(010) Pd3La3Ge surface [Imm2], 10.8 Å thick | r²SCAN | mean NN distance: 2.764 Å | z_max − z_min of the slab's atomic positions: 8.984 Å | smallest interatomic separation: 2.473 Å
AgCu3Zn4 [P4/mmm], neutral Zn vacancy, 32-atom cell | r²SCAN | average DOS within approximately ±0.4 eV of the Fermi level: 0.255 states/eV per atom
Ag14SnGe [Amm2], neutral Ag vacancy (site 5 of 7), 32-atom cell | r²SCAN | average displacement of first-nearest-neighbor atoms away from the defect site: -0.034 Å | maximum displacement of a host atom from its unrelaxed position: 0.059 Å
titanium disilicide [C2/c], Mo incorporated on the Si sublattice (Mo(Si)) (12-fold site), substituted fraction x = 1/20 | r²SCAN | lattice parameter a: 3.544 Å | lattice constant b: 13.47 Å | lattice parameter c: 3.608 Å | ⟨dNN⟩ (dopant site, 12-fold coordination): 2.753 Å | volumetric strain based on volume per atom: 1.186 %
Al2PN [Cm] | GGA-PBEsol | transverse elastic wave velocity in the polycrystal: 4.826 km/s | Debye temperature from elastic constants: 655.1 K
La2RhPdGe4 [Amm2], (110) surface, 7.7 Å film | HSE | average DOS within approximately ±0.2 eV of the Fermi level: 0.355 states/eV per atom
Ir4As4Te3Se [R3] | SCAN0 | calculated electronic band gap: 2.38 eV
hexagonal mercury monoxide, Be incorporated on the Hg sublattice (Be(Hg)), Be doping level: 8.33% | r2SCAN+SOC | calculated width of the largest electronic gap close to EF: 1.325 eV | calculated ε(lowest unoccupied) − ε(highest occupied): 1.325 eV; vs experiment: undoped HgO (Pnma): band gap 2.2 eV (at an unstated temperature)
Ag7Al [P4/mmm], neutral Ag vacancy (site 3 of 4), 32-atom cell | r²SCAN | average displacement of first-nearest-neighbor atoms away from the defect site: -0.037 Å | maximum displacement of a host atom from its unrelaxed position: 0.050 Å
NiPd2Ge4 [C2/m] | r²SCAN | lattice parameter a: 6.672 Å | lattice constant b: 3.866 Å | lattice parameter c: 9.178 Å | ρ: 8.126 g/cc | mean NN distance: 2.481 Å | Ge–neighbour distance averaged over the 6 closest atoms: 2.585 Å
In3CuAu12 [P4/mmm], neutral In-on-Au antisite defect (In(Au)) (site 1 of 5), supercell of 32 atoms | r²SCAN | average displacement of first-nearest-neighbor atoms away from the defect site: 0.009 Å | maximum displacement of a host atom from its unrelaxed position: 0.059 Å
PdSrSi [P213] | SCAN+rVV10 | average DOS within approximately ±0.4 eV of the Fermi level: 0.277 states/eV per atom